DFT results

formula & space group & theory & result & measured \\
\hline
Ca$_{2}$Pt$_{4}$ZnSi$_{3}$ & P$\bar{4}$m2 & r2SCAN & imaginary part of the interband dielectric function at 3 eV 8.9; imaginary part of the interband dielectric function at 5 eV 5.9 & - \\
Nb$_{2}$V$_{3}$Mo$_{2}$ & R$\bar{3}$m & r2SCAN & d(log moment)/d(log volume) 7.09; bulk modulus 186 GPa & - \\
Sb10Se3 & R-3m & r2SCAN+rVV10 & ΔH$_{f}$ -0.09 eV per atom & - \\
HfTiNb$_{3}$ & Cmcm & r2SCAN & density of states at the Fermi energy 1.51 per eV per atom & - \\
Ba4PtGa4 & P42/nmc & r2SCAN & Fermi-level DOS including spin-orbit effects 0.25 per eV per atom & - \\
Na$_{2}$TlCu$_{2}$Cl$_{6}$ & P$\bar{1}$ & r2SCAN+rVV10 & Cu magnetic moment 0.34 Bohr magnetons & - \\
Ba$_{2}$Ag$_{5}$Ga$_{4}$ & C2/m & r2SCAN & spectral width of the hyperbolic regime 0.00 eV; mean interband ε″ (800–2500 nm) 33 & - \\
Ba2Cu2ThSe5 & C2/m & r2SCAN+rVV10 shifted to the HSE06 gap & zero-frequency electronic refractive index 2.65; ion-clamped dielectric constant 7.01; n at 589 nm 2.87; optical birefringence (λ → ∞) 0.122; Δn(589 nm) 0.162; direct absorption onset at α = 1 μm⁻¹ 1.57 eV & - \\
SrCa$_{8}$Pd$_{6}$ & R$\bar{3}$ & r2SCAN & abs(C$_{Q}$) for Pd 34.4 MHz; highest nuclear quadrupole resonance frequency of palladium 10.1 MHz & - \\
Cs$_{2}$RbNpCl$_{6}$ & P2$_{1}$/c & r2SCAN+U & E_above_hull 9 meV per atom; mass density 3.48 g/cm^3 & - \\
Y$_{2}$Rh$_{4}$GaGe$_{3}$ & P$\bar{4}$m2 & r2SCAN & imaginary part of the interband dielectric function at 0.5 eV 70; imaginary part of the interband dielectric function at 0.75 eV 49; imaginary part of the interband dielectric function at 1 eV 35; imaginary part of the interband dielectric function at 1.25 eV 24; imaginary part of the interband dielectric function at 1.5 eV 19; imaginary part of the interband dielectric function at 2 eV 14 & - \\
orthorhombic AuPd$_4$Te & Cmmm & r2SCAN & Pd 4d electron count per atom (filled states) 9.4; mean energy of the filled palladium 4d states measured from the Fermi level -2.53 eV; Au 5d electron count per atom (filled states) 9.7; mean energy of the filled gold 5d states measured from the Fermi level -4.15 eV; Te 5s electron count per atom (filled states) 1.8; mean energy of the filled tellurium 5s states measured from the Fermi level -12.39 eV & - \\
SmMoO$_{4}$Br & P$\bar{1}$ & r2SCAN & Br 4p electron count per atom (filled states) 5.5; occupied Br 4p band centre relative to the VBM -1.27 eV & - \\
ScHfB$_{4}$ & P6/mmm & r2SCAN & imaginary part of the interband dielectric function at 0.5 eV 14; imaginary part of the interband dielectric function at 0.75 eV 20; imaginary part of the interband dielectric function at 1 eV 5.7; imaginary part of the interband dielectric function at 1.25 eV 2.9; imaginary part of the interband dielectric function at 1.5 eV 3.5; imaginary part of the interband dielectric function at 2 eV 9.4 & - \\
BaAgP & Cmcm & r2SCAN+rVV10 & average volume per atom 27.1 Å³ per atom & BaAgP (P63/mmc): volume = 25.76 Å³/atom (diffraction) \\
TaV$_{5}$Pt$_{2}$ & P$\bar{4}$m2 & r2SCAN & Ta 5d electron count per atom (filled states) 4.1; mean energy of the filled tantalum 5d states measured from the Fermi level -2.70 eV; V 3d electron count per atom (filled states) 3.9; mean energy of the filled vanadium 3d states measured from the Fermi level -1.73 eV; Pt 5d electron count per atom (filled states) 8.7; mean energy of the filled platinum 5d states measured from the Fermi level -4.70 eV & - \\
RbPO$_{3}$ & Cmcm & r2SCAN & Rb 4p electron count per atom (filled states) 6.0; occupied Rb 4p band centre relative to the VBM -8.38 eV; P 3p electron count per atom (filled states) 1.1; occupied P 3p band centre relative to the VBM -5.50 eV; O 2p electron count per atom (filled states) 5.0; occupied O 2p band centre relative to the VBM -2.61 eV & - \\
CaAg$_{2}$Zn$_{4}$ & I4/mmm & r2SCAN & shortest Zn–Zn bond length 2.52 Å; shortest Ag–Ag bond length 2.68 Å; minimum Ca–Zn interatomic distance 2.98 Å & - \\
wurtzite-stannite Cu$_{2}$CdSnS$_{4}$ & - & r2SCAN & electric field gradient (EFG) V$_{zz}$ at copper nuclei -1.14 ×10²¹ V/m²; EFG asymmetry parameter η at the Cu site 0.88; abs(C$_{Q}$) for Cu 6.07 MHz; highest nuclear quadrupole resonance frequency of copper 3.40 MHz; electric field gradient (EFG) V$_{zz}$ at cadmium nuclei 0.84 ×10²¹ V/m²; EFG asymmetry parameter η at the Cd site 0.51 & - \\
Cr$_{3}$NiP$_{2}$ & Pmc2$_{1}$ & r2SCAN & ω$_{p}$ 1.49 eV; root-mean-square Fermi velocity 1.45 ×10⁵ m/s; ρ$_{0}$ × λ 34.6 ×10⁻¹⁶ Ω m²; minimum unscreened plasma frequency 1.33 eV; highest plasma frequency ω$_{p}$ in any direction 1.68 eV; product of resistivity and electron mean free path along the most favourable axis 28.2 ×10⁻¹⁶ Ω m² & - \\
LaRuH5 & Immm & r2SCAN & theoretical band-gap energy 0.54 eV & - \\
Y$_{2}$CuZn & Fm$\bar{3}$m & r2SCAN & density of states at the Fermi energy 0.72 per eV per atom & - \\
CuAg$_{6}$Au$_{12}$ & R$\bar{3}$ & r2SCAN & average volume per atom 17.1 Å³ per atom & - \\
Ba$_{2}$Zr$_{6}$BBr$_{17}$ & I4/m & HSE06 & theoretical band-gap energy 1.57 eV & - \\